## MnFePt2Ni4 in Pmm2, +0.8% biaxial strain in the (001) plane
PBEsol results
cell volume per atom: 12 A^3/atom

## NiCuAl in Imma, at 6 GPa
LDA results
cell volume per atom: 12 A^3/atom

## rhombohedral MgHf2N in R-3m, started as C2/m
r2SCAN results
cell volume per atom: 17 A^3/atom

## hexagonal Hf3Ti3CoSb2 in P-62m
LDA results
cell volume per atom: 18 A^3/atom

## Pb2ZrO4 in I4/mmm
SevenNet-l3i5 (machine-learned potential) results
cell volume per atom: 16 A^3/atom

## Hf2CoN2 in I4/mmm
r2SCAN results
cell volume per atom: 12 A^3/atom

## rhombohedral SrBi2S4 in R-3m, R-3m order with 20% unlike pairs
rev-vdW-DF2 results
cell volume per atom: 26 A^3/atom

## tetragonal TiSiP in P4/nmm
PET-MAD-S 1.6 (machine-learned potential) results
cell volume per atom: 15 A^3/atom

## trigonal NbTiMoS6 in P3m1
HSE06+D3(BJ) results
cell volume per atom: 17 A^3/atom

## monoclinic Pb2CdZnSe4 in Pm, at 0.5 GPa
HSE06 results
cell volume per atom: 31 A^3/atom

## tetragonal TiSiO4 in I-4m2
MACE-MPA-0 (machine-learned potential) results
cell volume per atom: 10 A^3/atom

## orthorhombic VMo6Cr in Cmmm
PBEsol results
cell volume per atom: 15 A^3/atom

## tetragonal BaPtZnGa2 in I-4m2
r2SCAN results
cell volume per atom: 22 A^3/atom

## tetragonal CSe2 in P4_2/mnm
rVV10 results
cell volume per atom: 29 A^3/atom

## M'-LuTaO4
PBEsol results
cell volume per atom: 12 A^3/atom
experiment: volume 11.92 Å³/atom (diffraction)

## NbCo6Ti5 in Cmmm
r2SCAN results
cell volume per atom: 14 A^3/atom

## triclinic PdSe2Br6 in P-1
rVV10 results
cell volume per atom: 31 A^3/atom

## monoclinic Ag2SiSe3 in Cc, at 3 GPa
PET-MAD-S 1.6 (machine-learned potential) results
cell volume per atom: 22 A^3/atom

## tetragonal NbGe2 in I4/mmm, -1.5% biaxial strain in the (001) plane
HISS results
cell volume per atom: 16 A^3/atom

## hexagonal Hf5Si3 in P6_3/mcm
mBEEF results
cell volume per atom: 18 A^3/atom

## trigonal SrWF6 in P312
BEEF-vdW results
cell volume per atom: 18 A^3/atom

## hexagonal BaPdSe3 in P6_3/mmc
PBEsol results
cell volume per atom: 25 A^3/atom

## rhombohedral Cu3AuSn6 in R-3m
r²SCAN+SOC results
cell volume per atom: 21 A^3/atom

## monoclinic TaW2S6 in Cm
rev-vdW-DF2 results
cell volume per atom: 18 A^3/atom